Computed values

revPBE+D3(BJ) gives Na2Te (110) (Fm-3m) (7.8 Å film) (remark: doubtful: it includes the strain energy of another functional's geometry) an E_surf of 0.47 J/m2.

r2SCAN+rVV10 gives Pb substituting for Al in C15 CaAl2 (Fd-3m) (1 in 32) a substitutional energy of 0.22 eV.

MACE-MPA-0 (machine-learned potential) predicts that ScMnAu4 (010) (C2/m) (5.4 Å film) has an E_surf of 1.24 J/m2.

revPBE gives wolframite NiWO4 a maximum site-projected spin moment of 1.576 μB. As measured, NiWO4 (P2/c) has an ordered moment of 2.25 μB (for Ni, by neutron diffraction, on a single crystal).

PBE predicts that ZrP2 (010) (Pnma) (7.0 Å film) (remark: doubtful: it includes the strain energy of another functional's geometry) has an E_surf of 1.45 J/m2.

PBE+D3(BJ) predicts that a two-dimensional (2D) nanosheet of HfPtSSe3 (Cm) (2 layers) has a computed VBM–CBM gap of 0.50 eV.

PBE+D3(BJ) predicts that a two-dimensional (2D) nanosheet of LiOH (P4/nmm) (2 layers) has a cleavage energy Ecl of 0.47 J/m2.

HSE06@PBE gives a sheet of Sn2BiNbO6 (R3) (2 layers) a computed minimum direct band gap of 3.524 eV.

MACE-MPA-0 (machine-learned potential) gives Y2PBr3 (P4/mmm) a Hill shear modulus of 25.46 GPa, a Hill Young's modulus EH of 65.32 GPa, a C11 of 117.6 GPa, a C12 of 26.79 GPa, a C13 of 3.12 GPa and a C33 of 149.7 GPa.

PET-OMat-S (machine-learned potential) gives MnFeGe4 (100) (I422) (11.7 Å film) an E_surf of 1.27 J/m2.

rev-vdW-DF2 predicts that a slab model of the (10-10) surface of ZrN (about 8 Å thick, with Hf for the outermost Zr) has a computed VBM–CBM gap of 0.00 eV.

PBE gives the (010) surface of orthorhombic PtSi (Pnma) (7.3 Å film) a mean distance to the closest neighbouring atom of 2.390 Å, a vertical distance between the film's topmost and bottommost nuclei of 5.408 Å and a minimum atomic pair distance r_min of 2.363 Å.

PBEsol gives CuO (101) (P42/mmc) (10.1 Å film) a mean distance to the closest neighbouring atom of 1.874 Å, a vertical distance between the film's topmost and bottommost nuclei of 8.584 Å and a minimum atomic pair distance r_min of 1.822 Å.

PW91 predicts that P substituting for O (site 2 of 6) in Bi2Ti4O11 (C2/m) (9.09% P) (remark: doubtful) has a net spin magnetization integrated over the cell of 1 μB and a maximum site-projected spin moment of 0.235 μB.

r2SCAN+SOC gives a two-dimensional (2D) nanosheet of YBr (P-3m1) (1 layer) a DOS near EF (about ±0.2 eV) of 1.378 states/eV per atom.

MACE-MPA-0 (machine-learned potential) gives Zn3Pb (Pm-3m) a largest normal-mode wavenumber at the simulation cell's Brillouin-zone center of 96.42 1/cm.

PBE0@PBE gives the v_Te^{0} defect in ZnTe (Imm2) (under -3% of biaxial strain in the (110) plane, 32-atom cell) a computed maximum gap around the Fermi energy of 2.922 eV and a computed ε(lowest unoccupied) − ε(highest occupied) of 2.922 eV. In experiments on undoped ZnTe (phase not stated), the band gap is 2.26 eV (300 K, direct; zincblende and wurtzite not distinguished).

PBEsol gives a neutral Al-on-Ga antisite in GaAlNAs (P3m1) (36-atom cell) a DOS near EF (about ±0.4 eV) of 0.111 states/eV per atom.

PBE predicts that InGaPAs (R3m) has an a of 4.139 Å and a c-axis length of 20.27 Å.

LDA predicts that a two-dimensional (2D) nanosheet of PbSiAs2 (R3m) (3 layers) (remark: doubtful) has a workfunction of 3.74 eV.

PBEsol gives ordered Hf0.25Zr0.75O2 (Amm2) an a of 3.579 Å, a b of 7.155 Å, a c-axis length of 10.33 Å, a calculated density of 7.285 g/cc, a mean distance to the closest neighbouring atom of 2.071 Å and a mean bond length at the Zr site for 4-fold coordination of 2.076 Å.

r2SCAN gives ordered W0.5Mo0.5 (001) (P21/m) (5.1 Å film) (remark: doubtful: it includes the strain energy of another functional's geometry) an E_surf of 3.55 J/m2.

SevenNet-0 (machine-learned potential) gives ScBiO2Se (Cmcm) (remark: doubtful: the cell and its end members may not have kept one structure) a mixing enthalpy with respect to I4/mmm Bi2O2Se and I4/mmm Sc2O2Se of 5.362 meV per atom.

HSE06 gives Mg substituting for In in AgInPCl (Cm) (under +4.5% of biaxial strain in the (10-10) plane (on the ordered crystal's own axes), 11.1% Mg) a computed maximum gap around the Fermi energy of 0.997 eV, a computed ε(lowest unoccupied) − ε(highest occupied) of 0.000 eV and a maximum site-projected spin moment of 0.114 μB.

PBE+D3 predicts that ordered In0.6Ga0.4P (100) (I-4m2) (8.2 Å film) has an electron affinity (EA) of 3.97 eV.

r2SCAN gives the Zr_Nb defect (next to 4 C and 1 N) in Nb2Cr2CN (P4mm) (1 in 8) a substitutional energy of -0.21 eV.

LDA gives Ge2PBr (Pmn21) (remark: doubtful: the k-points may have missed a band edge, or a crossing of bands) an effective mass of electrons of 0.27 mₑ.

PW91 predicts that WIrO4 (I41md) (remark: doubtful: it includes the strain energy of another functional's geometry) has a formation energy per atom of -1.40 eV per atom.

HSE06@PBE gives ordered Mg0.5Zn0.5O (11-20) (P-6m2) (5.3 Å film) an electron affinity (EA) of 3.37 eV.

PET-MAD-S 1.6 (machine-learned potential) predicts that Hf4PdCd (100) (C2/m) (11.8 Å film) has an E_surf of 2.78 J/m2.

PBEsol gives Bi substituting for Ti in tetragonal PbTiO3 (P4mm) (25% Bi) a computed maximum gap around the Fermi energy of 1.720 eV and a computed ε(lowest unoccupied) − ε(highest occupied) of 0.134 eV.

HSE06 predicts that the Si_In defect (next to 1 In and 3 Se) in In3GaTeSe3 (P3m1) (16.7% Si) (remark: doubtful) has a net spin magnetization integrated over the cell of 0.250 μB and a maximum site-projected spin moment of 0.067 μB.